At the DFT-LDA level, rock-salt NaH shows a G<sub>VRH</sub> of 22.85 GPa, an isotropic Young's modulus in the Voigt–Reuss–Hill (VRH) scheme of 53.69 GPa, a stiffness matrix element C11 of 55.51 GPa, a stiffness matrix element C12 of 13.56 GPa, a stiffness matrix element C44 of 24.19 GPa and a ν<sub>H</sub> of 0.175. At the PET-OMat-S (machine-learned potential) level, cubic Zn<sub>2</sub>AuTi (space group F-43m, cubic) shows a G<sub>VRH</sub> of 27.35 GPa, an isotropic Young's modulus in the Voigt–Reuss–Hill (VRH) scheme of 75.99 GPa, a stiffness matrix element C11 of 122.7 GPa, a stiffness matrix element C12 of 110.3 GPa, a stiffness matrix element C44 of 64.52 GPa and a ν<sub>H</sub> of 0.389. At the SevenNet-l3i5 (machine-learned potential) level, hexagonal PdBaO<sub>3</sub> (space group P6<sub>3</sub>mc, hexagonal) shows a G<sub>VRH</sub> of 21.98 GPa, an isotropic Young's modulus in the Voigt–Reuss–Hill (VRH) scheme of 59.38 GPa, a stiffness matrix element C11 of 103.0 GPa, a stiffness matrix element C12 of 41.62 GPa, a stiffness matrix element C13 of 36.62 GPa and a stiffness matrix element C33 of 172.9 GPa. According to SevenNet-0 (machine-learned potential), orthorhombic GaNiV<sub>4</sub> (space group Cmmm, orthorhombic) has a G<sub>VRH</sub> of 37.56 GPa, an isotropic Young's modulus in the Voigt–Reuss–Hill (VRH) scheme of 105.7 GPa, a ν<sub>H</sub> of 0.407, a longitudinal acoustic velocity (polycrystalline average) of 5.909 km s⁻¹, a polycrystalline transverse sound velocity of 2.338 km s⁻¹ and a θ<sub>D</sub> from the mean sound velocity of 332.3 K. At the MACE-MPA-0 (machine-learned potential) level, Y2Ag2Te3Se (space group P-3m1) shows a G<sub>VRH</sub> of 17.71 GPa, an isotropic Young's modulus in the Voigt–Reuss–Hill (VRH) scheme of 47.35 GPa, a stiffness matrix element C11 of 79.08 GPa, a stiffness matrix element C12 of 37.09 GPa, a stiffness matrix element C13 of 30.01 GPa and a stiffness matrix element C33 of 84.01 GPa. At the MACE-MPA-0 (machine-learned potential) level, Ba4Mg4Si3Ge (space group Pm) shows a G<sub>VRH</sub> of 18.04 GPa, an isotropic Young's modulus in the Voigt–Reuss–Hill (VRH) scheme of 46.42 GPa, a frequency of the highest optical mode at Γ in the computed cell of 244.7 1/cm, a mixing energy relative to BaMgSi and BaMgGe in the Pnma structure of -0.95 meV/atom, a ν<sub>H</sub> of 0.287 and a longitudinal acoustic velocity (polycrystalline average) of 3.921 km s⁻¹. At the SevenNet-0+D3(BJ) (machine-learned potential) level, monoclinic Zn<sub>2</sub>SrK<sub>2</sub>Se<sub>2</sub>S<sub>2</sub> (space group Cm, monoclinic) shows a G<sub>VRH</sub> of 12.42 GPa, an isotropic Young's modulus in the Voigt–Reuss–Hill (VRH) scheme of 32.27 GPa, a frequency of the highest optical mode at Γ in the computed cell of 282.8 1/cm, a mixing energy relative to K<sub>2</sub>SrZn<sub>2</sub>S<sub>4</sub> and K<sub>2</sub>SrZn<sub>2</sub>Se<sub>4</sub> in the C2/m structure of 3.618 meV/atom, a ν<sub>H</sub> of 0.299 and a longitudinal acoustic velocity (polycrystalline average) of 3.427 km s⁻¹. According to MACE-MPA-0 (machine-learned potential), cubic Al<sub>2</sub>PbSrO<sub>6</sub> (space group Fm-3m, cubic) has a G<sub>VRH</sub> of 67.22 GPa, an isotropic Young's modulus in the Voigt–Reuss–Hill (VRH) scheme of 171.8 GPa, a frequency of the highest optical mode at Γ in the computed cell of 669.0 1/cm, a ν<sub>H</sub> of 0.278, a longitudinal acoustic velocity (polycrystalline average) of 5.768 km s⁻¹ and a polycrystalline transverse sound velocity of 3.200 km s⁻¹. At the PET-OMat-S (machine-learned potential) level, Co2Au10In3Sn (space group Cm) shows a G<sub>VRH</sub> of 17.50 GPa, an isotropic Young's modulus in the Voigt–Reuss–Hill (VRH) scheme of 49.58 GPa, a frequency of the highest optical mode at Γ in the computed cell of 155.7 1/cm, a ν<sub>H</sub> of 0.417, a longitudinal acoustic velocity (polycrystalline average) of 2.899 km s⁻¹ and a polycrystalline transverse sound velocity of 1.095 km s⁻¹. According to SevenNet-l3i5 (machine-learned potential), tetragonal WTaGe<sub>2</sub>Si<sub>2</sub> (space group P4/mmm, tetragonal) has a G<sub>VRH</sub> of 86.22 GPa, an isotropic Young's modulus in the Voigt–Reuss–Hill (VRH) scheme of 224.5 GPa, a stiffness matrix element C11 of 264.9 GPa, a stiffness matrix element C12 of 166.1 GPa, a stiffness matrix element C13 of 107.9 GPa and a stiffness matrix element C33 of 414.6 GPa. At the MACE-MPA-0 (machine-learned potential) level, SrLaSi4 (space group I-4m2) shows a G<sub>VRH</sub> of 34.08 GPa, an isotropic Young's modulus in the Voigt–Reuss–Hill (VRH) scheme of 87.46 GPa, a stiffness matrix element C11 of 89.77 GPa, a stiffness matrix element C12 of 48.70 GPa, a stiffness matrix element C13 of 51.84 GPa and a stiffness matrix element C33 of 130.9 GPa. At the DFT (r2SCAN) level, rhombohedral AgK<sub>2</sub>Fr<sub>3</sub>P<sub>2</sub> (space group R-3m, rhombohedral) shows a G<sub>VRH</sub> of 8.54 GPa, an isotropic Young's modulus in the Voigt–Reuss–Hill (VRH) scheme of 22.32 GPa, a stiffness matrix element C11 of 31.47 GPa, a stiffness matrix element C12 of 13.51 GPa, a stiffness matrix element C13 of 9.73 GPa and a stiffness matrix element C33 of 45.16 GPa. According to MACE-MPA-0 (machine-learned potential), SnPb3O8 (space group Pm) has a G<sub>VRH</sub> of 39.01 GPa, an isotropic Young's modulus in the Voigt–Reuss–Hill (VRH) scheme of 103.8 GPa, a frequency of the highest optical mode at Γ in the computed cell of 523.7 1/cm, a mixing energy relative to PbO<sub>2</sub> and SnO<sub>2</sub> in the Pnma structure of 10.81 meV/atom, a ν<sub>H</sub> of 0.331 and a longitudinal acoustic velocity (polycrystalline average) of 4.166 km s⁻¹. According to PET-OMat-S (machine-learned potential), tetragonal KN<sub>3</sub> has a G<sub>VRH</sub> of 12.44 GPa, an isotropic Young's modulus in the Voigt–Reuss–Hill (VRH) scheme of 30.79 GPa, a stiffness matrix element C11 of 42.43 GPa, a stiffness matrix element C12 of 16.50 GPa, a stiffness matrix element C13 of 7.67 GPa and a stiffness matrix element C33 of 31.74 GPa. Experimentally, it has a C13 of 11.7 GPa (ultrasonic) and a C33 of 32.3 GPa (ultrasonic). According to MACE-MPA-0 (machine-learned potential), tetragonal Al<sub>4</sub>Cu<sub>3</sub>Ti<sub>7</sub> (space group P4mm, tetragonal) has a G<sub>VRH</sub> of 54.40 GPa, an isotropic Young's modulus in the Voigt–Reuss–Hill (VRH) scheme of 142.4 GPa, a stiffness matrix element C11 of 181.7 GPa, a stiffness matrix element C12 of 78.82 GPa, a stiffness matrix element C13 of 108.5 GPa and a stiffness matrix element C33 of 161.4 GPa. According to MACE-MPA-0 (machine-learned potential), Co7Cu3 (space group P-6m2) has a G<sub>VRH</sub> of 71.04 GPa, an isotropic Young's modulus in the Voigt–Reuss–Hill (VRH) scheme of 187.4 GPa, a stiffness matrix element C11 of 294.2 GPa, a stiffness matrix element C12 of 159.5 GPa, a stiffness matrix element C13 of 84.68 GPa and a stiffness matrix element C33 of 310.9 GPa. At the hybrid DFT (HSE06) level, orthorhombic Al<sub>4</sub>Pt<sub>3</sub>Pd<sub>3</sub>Ca<sub>2</sub> (space group Cmmm, orthorhombic) shows a G<sub>VRH</sub> of 65.53 GPa, an isotropic Young's modulus in the Voigt–Reuss–Hill (VRH) scheme of 167.8 GPa, a ν<sub>H</sub> of 0.280, a longitudinal acoustic velocity (polycrystalline average) of 5.013 km s⁻¹, a polycrystalline transverse sound velocity of 2.770 km s⁻¹ and a θ<sub>D</sub> from the mean sound velocity of 352.6 K. According to PET-OMat-S (machine-learned potential), orthorhombic InRh<sub>3</sub>Mg<sub>2</sub> (space group Cmmm, orthorhombic) has a G<sub>VRH</sub> of 63.75 GPa, an isotropic Young's modulus in the Voigt–Reuss–Hill (VRH) scheme of 163.7 GPa, a ν<sub>H</sub> of 0.284, a longitudinal acoustic velocity (polycrystalline average) of 5.054 km s⁻¹, a polycrystalline transverse sound velocity of 2.778 km s⁻¹ and a θ<sub>D</sub> from the mean sound velocity of 367.2 K. According to PET-OMAD-S (machine-learned potential), Pt4Te3Se5 (space group Pm) has a G<sub>VRH</sub> of 28.97 GPa, an isotropic Young's modulus in the Voigt–Reuss–Hill (VRH) scheme of 77.70 GPa, a frequency of the highest optical mode at Γ in the computed cell of 222.3 1/cm, a mixing energy relative to PtTe<sub>2</sub> and PtSe<sub>2</sub> in the Pnma structure of 7.699 meV/atom, a ν<sub>H</sub> of 0.341 and a longitudinal acoustic velocity (polycrystalline average) of 3.471 km s⁻¹. According to DFT (PBEsol), orthorhombic ScY<sub>2</sub>N<sub>3</sub> (space group Immm, orthorhombic) has a G<sub>VRH</sub> of 134.9 GPa, an isotropic Young's modulus in the Voigt–Reuss–Hill (VRH) scheme of 324.1 GPa, a ν<sub>H</sub> of 0.202, a longitudinal acoustic velocity (polycrystalline average) of 8.089 km s⁻¹, a polycrystalline transverse sound velocity of 4.945 km s⁻¹ and a θ<sub>D</sub> from the mean sound velocity of 686.4 K. According to r2SCAN+D3(BJ), monoclinic Al<sub>2</sub>Te<sub>2</sub>S<sub>3</sub> (space group C2/m, monoclinic) has a G<sub>VRH</sub> of 12.36 GPa, an isotropic Young's modulus in the Voigt–Reuss–Hill (VRH) scheme of 31.16 GPa and a ν<sub>H</sub> of 0.260. At the MACE-MPA-0+D3(BJ) (machine-learned potential) level, monoclinic Sn<sub>3</sub>ZrS<sub>7</sub>Se (space group Pm, monoclinic) shows a G<sub>VRH</sub> of 23.66 GPa, an isotropic Young's modulus in the Voigt–Reuss–Hill (VRH) scheme of 59.02 GPa and a ν<sub>H</sub> of 0.247. According to GFN1-xTB (tight binding), SnSi5C6 (space group R3) has a G<sub>VRH</sub> of 119.1 GPa, an isotropic Young's modulus in the Voigt–Reuss–Hill (VRH) scheme of 296.2 GPa, a stiffness matrix element C11 of 366.8 GPa and a stiffness matrix element C12 of 121.2 GPa. According to PET-OMat-S (machine-learned potential), rhombohedral Ti<sub>2</sub>Zr<sub>2</sub>CN<sub>3</sub> (space group R3m, rhombohedral) has a G<sub>VRH</sub> of 145.9 GPa, an isotropic Young's modulus in the Voigt–Reuss–Hill (VRH) scheme of 365.1 GPa, a stiffness matrix element C11 of 431.2 GPa, a stiffness matrix element C12 of 144.5 GPa, a stiffness matrix element C13 of 157.1 GPa and a stiffness matrix element C33 of 424.1 GPa. At the DFT (PBEsol) level, orthorhombic Ga<sub>3</sub>PAsSb (space group Cmc2<sub>1</sub>, orthorhombic) shows a G<sub>VRH</sub> of 40.21 GPa, an isotropic Young's modulus in the Voigt–Reuss–Hill (VRH) scheme of 100.4 GPa, a ν<sub>H</sub> of 0.248, a Vickers hardness (empirical model) of 6.072 GPa and a longitudinal acoustic velocity (polycrystalline average) of 4.835 km s⁻¹. According to hybrid DFT (HSE06), orthorhombic PbLa<sub>2</sub>O<sub>5</sub> (space group Pbam, orthorhombic) has a G<sub>VRH</sub> of 63.12 GPa, an isotropic Young's modulus in the Voigt–Reuss–Hill (VRH) scheme of 165.6 GPa, a ν<sub>H</sub> of 0.311, a longitudinal acoustic velocity (polycrystalline average) of 5.252 km s⁻¹, a polycrystalline transverse sound velocity of 2.748 km s⁻¹ and a θ<sub>D</sub> from the mean sound velocity of 379.5 K. At the MACE-MPA-0 (machine-learned potential) level, rhombohedral Ga<sub>4</sub>BAs<sub>3</sub>Sb<sub>2</sub> (space group R3m, rhombohedral) shows a G<sub>VRH</sub> of 30.98 GPa, an isotropic Young's modulus in the Voigt–Reuss–Hill (VRH) scheme of 79.79 GPa, a stiffness matrix element C11 of 108.7 GPa, a stiffness matrix element C12 of 40.98 GPa, a stiffness matrix element C13 of 35.49 GPa and a stiffness matrix element C33 of 122.7 GPa. At the HSE06+D3 level, trigonal Sb<sub>4</sub>Te<sub>3</sub>SeBr<sub>4</sub> (space group P3m1, trigonal) shows a G<sub>VRH</sub> of 11.27 GPa, an isotropic Young's modulus in the Voigt–Reuss–Hill (VRH) scheme of 28.07 GPa, a stiffness matrix element C11 of 56.51 GPa, a stiffness matrix element C12 of 15.21 GPa, a stiffness matrix element C13 of 7.62 GPa and a stiffness matrix element C33 of 18.24 GPa. At the SevenNet-0 (machine-learned potential) level, hexagonal Al<sub>2</sub>Pd<sub>4</sub>YCa (space group P-6m2, hexagonal) shows a G<sub>VRH</sub> of 28.38 GPa, an isotropic Young's modulus in the Voigt–Reuss–Hill (VRH) scheme of 76.54 GPa, a stiffness matrix element C11 of 146.3 GPa, a stiffness matrix element C12 of 88.83 GPa, a stiffness matrix element C13 of 59.92 GPa and a stiffness matrix element C33 of 89.86 GPa. According to PET-MAD-S 1.6 (machine-learned potential), Sn5SSe4 (space group C2/m) has a G<sub>VRH</sub> of 25.89 GPa, an isotropic Young's modulus in the Voigt–Reuss–Hill (VRH) scheme of 66.44 GPa, a ν<sub>H</sub> of 0.283, a longitudinal acoustic velocity (polycrystalline average) of 3.834 km s⁻¹, a polycrystalline transverse sound velocity of 2.109 km s⁻¹ and a θ<sub>D</sub> from the mean sound velocity of 233.7 K. According to MACE-MPA-0 (machine-learned potential), TiCu7Au2 (space group C2/m) has a G<sub>VRH</sub> of 40.82 GPa, an isotropic Young's modulus in the Voigt–Reuss–Hill (VRH) scheme of 111.3 GPa, a frequency of the highest optical mode at Γ in the computed cell of 240.1 1/cm, a mixing energy relative to TiAu<sub>9</sub> and TiCu<sub>9</sub> in the C2/m structure of -19.81 meV/atom, a ν<sub>H</sub> of 0.363 and a longitudinal acoustic velocity (polycrystalline average) of 4.203 km s⁻¹. According to PET-MAD-S 1.6 (machine-learned potential), monoclinic Sn<sub>2</sub>Zn<sub>2</sub>Cu<sub>4</sub>SeS<sub>3</sub>Te<sub>4</sub> (space group Cm, monoclinic) has a G<sub>VRH</sub> of 24.01 GPa, an isotropic Young's modulus in the Voigt–Reuss–Hill (VRH) scheme of 63.29 GPa, a frequency of the highest optical mode at Γ in the computed cell of 283.7 1/cm, a mixing energy relative to Cu<sub>2</sub>ZnSnSe<sub>2</sub>Te<sub>2</sub> and Cu<sub>2</sub>ZnSnS<sub>2</sub>Te<sub>2</sub> in the Fmm2 structure of 0.323 meV/atom, a ν<sub>H</sub> of 0.318 and a longitudinal acoustic velocity (polycrystalline average) of 4.029 km s⁻¹.